Pa2InS6 (space group P-3) / r²SCAN+rVV10 / crystallographic density Dx 6.94 g/cm3 / E_compound − E_competing phases 9 meV atom⁻¹ / cohesive energy per atom 5.37 eV atom⁻¹ / N(EF) 0.57 per eV per atom
1T-zirconium(IV) sulfide / r²SCAN+rVV10 / net magnetization 0.0 Bohr magnetons per atom
β-magnesium molybdate(110) surface (space group C2/m) / DFT (r2SCAN) / E_vac − E_VBM 7.2 eV
Ge2V3S6 (space group R-3) / hybrid DFT (HSE06) / calculated minimum direct energy gap 2.45 eV
YScO3 (yttrium scandate) (space group P63cm) / hybrid DFT (HSE06) / calculated band gap 4.9 eV; vs experiment: YScO3 (phase not stated): band gap 5.8 eV (film, co-sputtered on Ge)
Ni2SeS (space group Pmma) / r²SCAN+rVV10 / maximum atomic magnetic moment μ_max 1.22 Bohr magnetons / μ_0M_s 0.00 T
Nb2CoN3 (space group P-62m), lithium dissolved at low concentration / DFT (r2SCAN) / solution energy of Li on the Co site -0.99 eV / ΔH_sol(Li on Co site) at saturation 1.17 eV / change in supercell volume on replacing one cobalt atom with lithium 0.2 Å³
chalcopyrite AgGaSe2 (space group I-42d), (110) surface / DFT (r2SCAN) / γ_surf 0.3 J m⁻²
TeS2 (tellurium disulfide) (space group P212121) / r²SCAN+D4 / V/N 30 A^3/atom
WNiS4 (space group Ibam) / DD-r²SCANH with spin-orbit coupling / energy by which the lowest direct gap exceeds the band gap with the DD-r2SCANH functional 0.10 eV
MgNb2N4 (space group P-3m1) / DFT (r2SCAN) / net magnetization 0.0 Bohr magnetons per atom
TcSrO3 (space group Cmc21) / DFT (r2SCAN) / maximum atomic magnetic moment μ_max 1.48 Bohr magnetons / μ_0M_s 0.00 T / E(lowest non-FM order) − E(FM) -274 meV per magnetic atom; vs experiment: TcSrO3 (perovskite, Pnma): ordered moment 1.9 μB (powder, for Tc, earlier experiment)
SbO2 (diantimony tetroxide) (space group C2) / DFT (r2SCAN) / crystallographic density Dx 4.95 g/cm3 / E_compound − E_competing phases 162 meV atom⁻¹ / cohesive energy per atom 4.08 eV atom⁻¹; vs experiment: SbO2 (phase not stated): density 6.643 g/cm³ (powder, specific gravity, heated for 42 h), cohesive energy 4.1853 eV per atom (0 K)
CrTiAs (space group P-62m), double counting: fixed, bands: r2scan, kelvin: 600 / r²SCAN+DMFT at 600 K with a fixed double counting, paramagnetic / paramagnetic DMFT band gap 0.0 eV / long-lived local magnetic moment (DMFT) 1.09 Bohr magnetons / instantaneous local moment from dynamical mean-field theory 2.3 Bohr magnetons
V2NbLaSe5 (space group P4/nbm) / r²SCAN+rVV10 / crystallographic density Dx 6.32 g/cm3 / E_compound − E_competing phases 412 meV atom⁻¹ / cohesive energy per atom 4.85 eV atom⁻¹ / N(EF) 0.07 per eV per atom
NbFeO2F4 (space group P1) / r²SCAN+U+rVV10 / heat of formation -2.8 eV atom⁻¹